crystal; symmetry; system; method; remark; result; lab value
TaTi3C2Ge2; Pmm2, No. 25; -; r²SCAN; -; "a 3.049 Å; cell parameter along the b axis 5.756 Å; unit-cell parameter c 6.516 Å; density ρ 7.172 g cm⁻³; ⟨d_NN⟩ 2.309 Å; minimum first-shell distance around Ta 2.232 Å"; -
SrHg2Ga2; P4/nmm, No. 129; -2% (110) biaxial strain; GGA-PBEsol; -; calculated E_gap 0.0 eV; -
Ti2TaAl3; Cmmm; -3.6% uniaxial strain along [100]; SOGGA11; -; mean atomic volume 17 Å³ per atom; -
Ir2Ni; P-3m1, No. 164; (11-20) plane strained biaxially by +1.5%, remaining dimensions unchanged; HSE; -; calculated E_gap 0.0 eV; -
Au2N4TeSe; P-1; P-1 order with 100% unlike pairs; PET-OMat-S+D3(BJ) (machine-learned potential); doubtful: it relaxed to a cell whose proportions differ from the given one's by over 8%; formation energy from the elements 0.0 eV/atom; -
Y3FeIn5; P-62m; -; MACE-MPA-0 (machine-learned potential); not the ground state; "elastic stiffness constant C44 52.89 GPa; ν (Hill average) 0.282; longitudinal sound velocity v_l (polycrystalline) 3.902 km/s; polycrystalline transverse sound velocity 2.150 km/s; elastic Debye temperature θ_D 247.0 K"; -
ordered MnCo2Si0.5Ge0.5; P4/mmm, No. 123; -; MACE-MPA-0 (machine-learned potential); -; "elastic stiffness constant C44 145.5 GPa; ν (Hill average) 0.290; longitudinal sound velocity v_l (polycrystalline) 6.285 km/s; polycrystalline transverse sound velocity 3.417 km/s; elastic Debye temperature θ_D 504.2 K"; -
MnFePtNi; Imm2, No. 44; -; HSE; doubtful: it relaxed to a cell whose proportions differ from the given one's by over 8%; mean atomic volume 14 Å³ per atom; -
MoCo; Pmma, No. 51; -; SCAN+rVV10; -; average DOS within approximately ±0.4 eV of the Fermi level 0.882 states/eV per atom; -
La2Y3LuO9; P3m1, No. 156; +1.6% (10-10) biaxial strain; r²SCAN; -; mean atomic volume 15 Å³ per atom; -
BaMgZnBi2; Cmc2_1, No. 36; -; GGA-PBEsol; -; formation energy from the elements -0.5 eV/atom; -
C8H4N2; P2_1/c, No. 14; at 1.5 GPa; HSE06+D3; -; mean atomic volume 10 Å³ per atom; C8H4N2 (P21/c) at ambient pressure: volume 11.77 Å³/atom (293 K, diffraction)
In2AlAs3; Cmcm, No. 63; same cell size and shape as In2AlSb3; GGA-PBEsol; -; "⟨d_NN⟩ 2.725 Å; first-shell ⟨d⟩ at the As site 3.020 Å"; -
CoVAl; I4mm, No. 107; -; DFT-LDA; -; calculated E_gap 0.0 eV; -
C6H2Br4; P2_1/c, No. 14; -; rVV10; -; "density ρ 3.164 g cm⁻³; ⟨d_NN⟩ 1.467 Å; a 3.889 Å; cell parameter along the b axis 10.29 Å; unit-cell parameter c 10.52 Å; conventional-cell β 101.0 °"; -
SnBr2 (tin(II) bromide); P4_2/mnm, No. 136; -; DFT-LDA; -; mean atomic volume 35 Å³ per atom; -